Calculated properties

| crystal | space group | case | functional | remark | top zone-centre optical mode [cm^-1] | measured |
|---|---|---|---|---|---|---|
| TiTa₂Ru₃ | P4/mmm, No. 123 | - | PET-OMAD-S (machine-learned potential) | without LO-TO splitting | 277 | - |
| LaCuAl3 | I4mm | - | DFT (r2SCAN) | without LO-TO splitting | 329 | - |
| Zr2PtS6 | P-3m1 | - | rVV10 | without LO-TO splitting | 338 | - |
| Ga₇N₃Sb₄ | R3, No. 146 | - | DFT (PBEsol) | without LO-TO splitting | 507 | - |
| HfWSe₂Te₂ | P6̄m2, No. 187 | - | rVV10 | without LO-TO splitting | 260 | - |
| Cu2HgBrCl2I | P1 | +0.8% biaxial strain in the (001) plane | hybrid DFT (HSE06) | without LO-TO splitting | 215 | - |
| InGaPSb | R3m, No. 160 | in the unit cell of InAlPSb | MACE-MPA-0 (machine-learned potential) | without LO-TO splitting | 333 | - |
| BaSr₂Mg | P4mm, No. 99 | - | DFT (PBEsol) | without LO-TO splitting | 164 | - |
| Hg4MgSe4Te | Imm2 | - | DFT (PBEsol) | without LO-TO splitting | 275 | - |
| RbFeF6 | R-3m | - | MACE-MPA-0 (machine-learned potential) | doubtful: it relaxed to a cell whose proportions differ from the given one's by over 8%; without LO-TO splitting | 512 | - |
| Ba₂Ag₅LaSe₅S | Cm, No. 8 | -0.5% biaxial strain parallel to (010) | DFT (PBEsol) | without LO-TO splitting | 233 | - |
| In5P4As | I-4m2 | - | DFT (r2SCAN) | without LO-TO splitting | 330 | - |
| Mg2Cd2SSe3 | P3m1 | - | HISS | without LO-TO splitting | 363 | - |
| carbon disulphide (CS₂) | Cmce, No. 64 | P = 6 GPa | HSE06+D3 | without LO-TO splitting | 1604 | CS2 (Cmce) at ambient pressure: highest zone-centre phonon = 1530 cm⁻¹ (ATR infrared) |
| CoCu2 | P-62m | - | PET-OMat-S (machine-learned potential) | without LO-TO splitting | 258 | - |
| AgInSe2 | R-3m | -0.75% biaxial strain in the (11-20) plane | MACE-MPA-0 (machine-learned potential) | without LO-TO splitting | 145 | unstrained AgInSe2 (I-42d): highest zone-centre phonon = 219 cm⁻¹ (single crystal, polarised far-infrared reflectivity at room temperature) |
| chalcopyrite CuTlTe₂ | - | -1.5% biaxial strain parallel to (001) | DFT (r2SCAN) | without LO-TO splitting | 174 | - |
| MgHg₂Zn₃Te₆ | P3m1, No. 156 | uniaxially strained by -1.2% along [0001] | PET-OMAD-S+D3(BJ) (machine-learned potential) | without LO-TO splitting | 290 | - |
| TaPd₂Zn | P4/mmm, No. 123 | - | MACE-MPA-0 (machine-learned potential) | without LO-TO splitting | 180 | - |
| Ta4CoSi | I422 | - | DFT (PBEsol) | without LO-TO splitting | 429 | - |
| TaZrMn₄ | F4̄3m, No. 216 | - | SevenNet-l3i5 (machine-learned potential) | without LO-TO splitting | 236 | - |
| CN | Pnnm, No. 58 | - | DFT (r2SCAN) | without LO-TO splitting | 1348 | CN (Pbca): highest zone-centre phonon = 2340 cm⁻¹ (20 K, Raman spectroscopy) |
| Mg₂YRu₂ | I4/mmm, No. 139 | - | SevenNet-0 (machine-learned potential) | without LO-TO splitting | 489 | - |
| Zr2AuGa | Cmmm | - | HSE03 | without LO-TO splitting | 232 | - |